First-principles data

Compound; Space group; Case; Method; Result; expt.
RbCrCl4; P4/mmm; -; r2SCAN+U; heat of formation -1.57 eV atom⁻¹; -
CaAg4SnTe4; P2/m; -; HSEsol; heat of formation -0.51 eV atom⁻¹; -
Fe2(O2)(P2O7); P-1; -; r2SCAN+U; "largest atomic magnetic moment 3.84 Bohr magnetons; net magnetization 0.00 T; E(lowest non-FM order) − E(FM) -168 meV per magnetic atom"; -
Na5LiSb2; P-6m2; -; DD-RSH-CAM with spin-orbit coupling; offset of the lowest direct gap above the band gap calculated with DD-RSH-CAM 0.00 eV; -
SrMgCu; Pnma; -; DFT (PBE); compression modulus 32 GPa; -
Ba3Sc2UO9; P-3m1; -; TASK; computed VBM–CBM gap 2.19 eV; -
Na2SnO3; C2/c; -; r2SCAN+rVV10; "density 4.96 g cm⁻³; energy relative to competing phases -118 meV per atom; cohesive energy (E_coh) 4.36 eV atom⁻¹"; -
SrAu2O4; I41/a; -; HSE06 hybrid DFT; computed VBM–CBM gap 3.28 eV; -
cubic perovskite CsMgF3; -; -; r2SCAN0; total magnetic moment per atom 0.00 μB/atom; -
CaTi2O4; I41/a; -; r2SCAN+U; volume 12.6 Å^3/atom; CaTi2O4 (Cmcm): volume = 10.87 Å³/atom (diffraction)
GaNbBr8; Cmcm; NM calculation; r2SCAN+rVV10; heat of formation -0.97 eV atom⁻¹; -
La2TiO4S; P4/nmm; -; r2SCANh; volume 15.5 Å^3/atom; -